Simulation summary

α-N (space group Pa-3) by DFT-LDA -> calculated smallest direct gap 6.848 eV; vs experimental value: N2 (Pa-3): optical gap 8.5 eV (film, 6 K, VUV absorption)
La5ScP6 (space group C2/m) by mBEEF -> calculated band gap 0.25 eV
InGaB2N4 (space group P1, triclinic) by r²SCAN -> density 5.885 g/cm³, mean distance to the nearest neighbour 1.734 Å, lattice constant a 6.031 Å, lattice constant b 6.034 Å, lattice constant c 6.452 Å
ZrTaBSn (space group P3m1, trigonal), in the unit cell of ZrTaCSn by r²SCAN -> calculated band gap 0.00 eV
ScIrCoGe (space group F-43m, cubic), at a pressure of 20 GPa by WC -> density of states within about 0.2 eV of the Fermi level 0.327 states/eV per atom, mean Fermi velocity 4.236 10⁵ m/s, spin polarisation near the Fermi level 79.14 %, largest spin moment on one atom 0.889 μB
ZnSe (space group Fm-3m), at 2 GPa by HSE -> calculated band gap 0.00 eV; vs experimental value: ZnSe (F-43m): band gap 2.7 eV (p-type)
dysprosium(III) oxide (space group P-3m1, trigonal) by HSE -> net moment 2.00 μB/atom
1T-zirconium(IV) telluride by rev-vdW-DF2 -> density of states within about 0.2 eV of the Fermi level 0.339 states/eV per atom, mean Fermi velocity 4.791 10⁵ m/s
Cs3TaO4 (space group Imm2) by PET-MAD-S 1.6+D3(BJ) (machine-learned potential) (remark: without LO-TO splitting) -> top optical phonon 840 cm-1
triclinic tetrathiafulvalene (C6H4S4), at a pressure of 1.5 GPa by DFT-LDA -> hole mass (harmonic mean over directions) 2.029 m_e
NiCu7 (space group I4/mmm, tetragonal) by MACE-MPA-0 (machine-learned potential) -> lowest optical phonon at the zone centre (negative if imaginary) 121.1 cm⁻¹
Be3HgS4 (space group P-43m, cubic) by DFT-LDA (remark: without LO-TO splitting) -> top optical phonon 567 cm-1
WCu4 (space group R-3m) by EAM (force field) -> volume 13.6 Å³/atom
Ru2Al3 (space group I4/mmm, tetragonal), -0.75% uniaxial deformation along [100] by r2SCAN-L -> volume 13.5 Å³/atom
Pd5SnP (space group P4/mmm, tetragonal) by GGA-PBEsol -> elastic constant C33 262.3 GPa, elastic constant C44 46.56 GPa, Poisson's ratio (Hill average) 0.371, longitudinal speed of sound in a polycrystal 4.897 km/s, transverse speed of sound in a polycrystal 2.220 km/s, elastic Debye temperature 300.4 K
CaAl2Te4 (space group P-42m, tetragonal) by GGA-PBEsol (remark: doubtful) -> hole mass (harmonic mean over directions) 0.826 m_e
cobaltic chloride (space group C2/m, monoclinic) by RS-DDH -> calculated smallest direct gap 3.203 eV
W3NP (space group I4/mcm, tetragonal) by MACE-MPA-0 (machine-learned potential) (remark: without LO-TO splitting) -> top optical phonon 564 cm-1
LiYbCd (space group P-6m2, hexagonal), -4.5% uniaxial deformation along [11-20] by GGA-PBEsol (remark: 4f levels left out) -> calculated band gap 0.00 eV
In2Pd6B (space group Fm-3m, cubic) by HSE (remark: doubtful: it includes the strain energy of another functional's geometry) -> energy of formation -0.68 eV/atom
HfVO4 (space group C2/m, monoclinic) by PET-OMat-S (machine-learned potential) -> volume 13.4 Å³/atom
trinickel boride (space group I-42m, tetragonal), in the unit cell of Fe3B by SOGGA -> density of states within about 0.4 eV of the Fermi level 0.860 states/eV per atom
Hf2Al (space group Cmcm, orthorhombic) by HSE -> lowest optical phonon at the zone centre (negative if imaginary) 74.67 cm⁻¹
silver aluminum diselenide (space group Pna2_1, orthorhombic) by r2SCAN+rVV10 -> calculated band gap 1.85 eV; vs experimental value: AgAlSe2 (I-42d): band gap 2.55 eV
Cu3AsSe3 (space group R3c, rhombohedral) by GGA-PBEsol -> volume 18.6 Å³/atom
ordered Si0.5Ge0.4Sn0.1 (space group Imm2, orthorhombic), at a pressure of 4 GPa by GW (G0W0 from HSE06) -> calculated band gap 0.62 eV
MoNb2C (space group Cmcm, orthorhombic) by WC -> density of states within about 0.2 eV of the Fermi level 0.686 states/eV per atom
CdHg3Zn4Se8 (space group P3m1, trigonal), in the unit cell of CdHg3Zn4S8 by Stillinger-Weber (force field) -> bulk modulus 91 GPa
antiperovskite Ca3SnO (space group Pm-3m) by r²SCAN -> shear modulus (Hill average) 51.48 GPa, Young's modulus (Hill average) 120.3 GPa, elastic constant C11 122.0 GPa, elastic constant C12 29.78 GPa, elastic constant C44 55.42 GPa
Ti2TaAl (space group P4/mmm) by GGA-PBEsol -> energy of formation -0.22 eV/atom
Ru4Pd4Ni (space group I4/mmm, tetragonal), uniaxial [001] strain of +3%, laterally clamped by r²SCAN -> reflectance at 589 nm 76.26 %, refractive index at 589 nm 2.666, extinction coefficient at 589 nm 5.610, refractive index at 193 nm 0.714, extinction coefficient at 193 nm 2.063
CaNiF6 (space group R-3, rhombohedral), +3.6% (11-20) biaxial strain, out-of-plane dimension fixed by r²SCAN -> calculated band gap 2.18 eV